According to r²SCAN, BaZnCu₂P₂ (space group P-3m1) has a D(E) averaged from about 0.2 eV below to about 0.2 eV above EF of 0.071 states/eV per atom.
According to SOGGA11, TiSi₂C₃ (space group P6₃mc) (remark: without LO-TO splitting) has a highest optical phonon frequency at Γ of 869 cm⁻¹.
According to MACE-MPA-0 (machine-learned potential), BaTaO3 (space group Pm-3m) has an atomic volume of 14 Å³ per atom.
At the evGW@r2SCAN level, InGa₄N₅ (space group I-4m2) shows a calculated smallest direct gap of 2.332 eV. In the lab, InGa4N5 (alloy, P63mc) shows a band gap of 2.66 eV (film, 45 nm, band-edge photoluminescence peak).